Computed values

SCAN gives P replacing C (P(C)) (4-fold site) in Al3C3In [P-6m2] (1/12 substitution) (remark: doubtful: it includes the strain energy of another functional's geometry) a ΔE_sub of -1.57 eV.
revPBE+D3 predicts that a nanosheet of Br6GeZn [R3] (1L) has a calculated lowest direct band-gap energy E_dir of 1.433 eV.
EAM (force field) predicts that AgAu [Pmmn] has a V/N of 16.8 Å³/atom.
LAK predicts that the (100) surface of NaNO2 [Imm2] (5.3 Å film) has an E_vac − E_CBM of 2.90 eV.
PBEsol gives the (010) surface of AlGaInSb3 [Imm2] (t_film = 8.9 Å) a calculated lowest direct band-gap energy E_dir of 0.565 eV.
AM05 predicts that the (11-20) surface of GePt2SiTi2 [R3m] (t_film = 6.2 Å) (remark: doubtful: it includes the strain energy of another functional's geometry) has a γ_surf of 2.27 J/m2.
PBE gives the (100) surface of GaAl2P3 [I-4m2] (7.7 Å film) a γ_surf of 0.84 J/m2.
r²SCAN+D3(BJ) predicts that a sheet of hexagonal GaTe [P63/mmc] (2 layers) has a calculated lowest direct band-gap energy E_dir of 1.842 eV. Experiment gives GaTe (P63/mmc) a smallest direct gap of 1.45 eV (film, optical transmission).
WC predicts that GeO8SiTi2 [Immm] has a V/N of 9.6 Å³/atom.
PBE gives a neutral O monovacancy (V(O)) (3-fold site) in Ga3O7P [R3m] (33-atom supercell, referenced to the pure elements) (remark: doubtful: it includes the strain energy of another functional's geometry) a defect formation energy of 4.24 eV.
HSE06 gives LiO3Sb [R-3] a calculated electronic band gap of 4.84 eV.
PBE+D3(BJ) predicts that a neutral Pb monovacancy (V(Pb)) in β-LiPb [Pm-3m] (simulation box of 32 atoms) has a D(E) averaged from about 0.4 eV below to about 0.4 eV above E_F of 0.350 states/eV per atom.
PBEsol predicts that the (11-20) surface of FeCo2 [P-6m2] (3.7 Å film) has a mean nearest-neighbour distance of 2.352 angstrom, a distance between the top and bottom atomic planes of the slab of 2.440 angstrom and a shortest interatomic contact of 2.308 angstrom.
PBEsol predicts that the (11-20) surface of rhombohedral Bi [R-3m] (t_film = 4.5 Å) (remark: doubtful) has a D(E) averaged from about 0.2 eV below to about 0.2 eV above E_F of 0.279 states/eV per atom.
PBE predicts that the (11-20) surface of N2RuZr [R-3m] (t_film = 5.0 Å) has a γ_surf of 2.83 J/m2.
PBEsol gives the (110) surface of 3C-CSi (4.6 Å film with H-terminated surfaces) a calculated electronic band gap of 2.56 eV. As measured, bulk CSi (F-43m) has a band gap of 2.3 eV.
HSE06 predicts that a neutral Se monovacancy (V(Se)) in HfS3SeTi [P3m1] (simulation box of 24 atoms) (remark: doubtful: the moment doesn't fit the electron count, so bands are partly filled on this k-mesh) has a calculated widest DOS gap near the Fermi level E_F of 0.205 eV, a calculated gap between the highest occupied and lowest unoccupied levels of 0.000 eV, a total spin moment per cell of 1.5 Bohr magnetons and a highest spin moment of any atom of 0.246 Bohr magnetons.
PBE gives AlAuC2N4 [C2/m] (remark: without LO-TO splitting) a top zone-centre optical mode of 2191 cm^-1.
PBEsol gives a neutral P antisite on the N site (P(N)) in B2NP [P3m1] (36-atom supercell, referenced to the pure elements) (remark: doubtful: it includes the strain energy of another functional's geometry) a defect formation energy of 0.76 eV.
PET-OMat-S (machine-learned potential) predicts that the (11-20) surface of AlCu [R-3m] (t_film = 9.6 Å) has a γ_surf of 1.24 J/m2.
PBEsol predicts that the (11-20) surface of ordered Sc0.5Ga0.5N [R-3m] (t_film = 4.7 Å) has a γ_surf of 2.54 J/m2.
LDA gives the (010) surface of Ge5Si [Imm2] (6.1 Å film with H-terminated surfaces) a calculated lowest direct band-gap energy E_dir of 1.526 eV.
PBEsol gives Si3CGe2 [P3m1] an a-axis lattice constant of 3.643 angstrom, a lattice constant c of 9.113 angstrom, a crystallographic density D_x of 3.828 g/cm³, a mean nearest-neighbour distance of 2.152 angstrom and a shortest interatomic contact of 1.904 angstrom.
PBEsol+D3 predicts that the (11-20) surface of AuLaO2 [R-3m] (t_film = 7.8 Å) has an E_vac − E_CBM of 1.43 eV.